First-principles data

Task: estimate the DFT (PBEsol) result for geikielite (MgTiO3) (space group R-3).
Answer: volume 10 Å3/atom
Measurements on it find a volume of 10.26 Å³/atom (diffraction).

Task: estimate the MACE-MPA-0 (machine-learned potential) result for PbCaTiZrO6 (space group F-43m, no. 216).
Answer: volume 13 Å3/atom

Q: What does DFT (PBE) give for TiZr2O6 (space group Immm, no. 71) (under 6 GPa pressure)?
A: The volume is 10 Å3/atom.

Q: What does CHGNet 0.3.0 (machine-learned potential) give for PtIrGeSi (space group Pmn21, no. 31) (uniaxially strained by +2% along [010])?
A: The volume is 16 Å3/atom.

Q: What does DFT (r2SCAN) give for Sr2HfSnO6 (space group Fm-3m, no. 225)?
A: The volume is 14 Å3/atom.

Q: What does DFT (PBE) give for BaSrTi2O6 (space group P4/mmm)?
A: The volume is 13 Å3/atom.

Task: estimate the DFT (PBE) result for BaCd2P2 (space group P-3m1, no. 164) (+0.5% (11-20) biaxial strain).
Answer: volume 26 Å3/atom

Q: What does DFT (PBEsol) give for HgSTe4 (space group Pmmn, no. 59) (under 3 GPa pressure)?
A: The volume is 26 Å3/atom.

Q: What does MACE-MPA-0 (machine-learned potential) give for Ti2CO (space group R-3m, no. 166) (+1% (11-20) biaxial strain)?
A: The volume is 10 Å3/atom.

Q: What does PET-MAD-S 1.6 (machine-learned potential) give for Ta2NbN3 (space group P-6m2, no. 187)?
A: The volume is 11 Å3/atom.

Task: estimate the optB88-vdW result for CaSrHf2O6 (space group P4/mmm).
Answer: volume 14 Å3/atom

Q: What does PET-MAD-S 1.6 (machine-learned potential) give for MgZn2O3 (space group Cmc21) (-3% biaxial strain in the (001) plane)?
A: The volume is 11 Å3/atom.

Q: What does PBE+D3(BJ) give for WSSe (space group P-6m2, no. 187)?
A: The volume is 19 Å3/atom.

Task: estimate the DFT (PBEsol) result for Sr2RuSnO6 (space group I4/m, no. 87) (-1.6% (001) biaxial strain).
Answer: volume 12 Å3/atom

Task: estimate the MACE-MPA-0+D3(BJ) (machine-learned potential) result for Mg2SnSiO6 (space group R3, no. 146).
Answer: volume 10 Å3/atom

Q: What does MACE-MPA-0 (machine-learned potential) give for Sb3AsS3 (space group R3m, no. 160)?
A: The volume is 31 Å3/atom.

Task: estimate the PBE+U result for Gd5Sb2O10Br (space group C2/m).
Answer: volume 16 Å3/atom

Q: What does r²SCAN+SOC give for orthorhombic ZnGeN2 (space group Pna21)?
A: The volume is 11 Å3/atom.
Measurements on it find a volume of 11.40 Å³/atom (diffraction).

Task: estimate the MACE-MPA-0 (machine-learned potential) result for CuAg7O4 (space group R-3m, no. 166).
Answer: volume 18 Å3/atom

Q: What does PBE+D3(BJ) give for AgS (space group F-43m)?
A: The volume is 22 Å3/atom.

Task: estimate the DFT (PBE) result for Tb3Cr3Ag (space group Pnma, no. 62).
Answer: volume 22 Å3/atom

Q: What does DFT-LDA give for CoNi4Si10 (space group I4/m, no. 87) (under 10 GPa pressure)?
A: The volume is 12 Å3/atom.

Task: estimate the DFT (PBE) result for LuOH (space group Fddd, no. 70) (under 9 GPa pressure).
Answer: volume 12 Å3/atom

Task: estimate the SevenNet-l3i5 (machine-learned potential) result for ordered Hf0.5Zr0.5Se2 (space group R-3m, no. 166) (under 6 GPa pressure).
Answer: volume 20 Å3/atom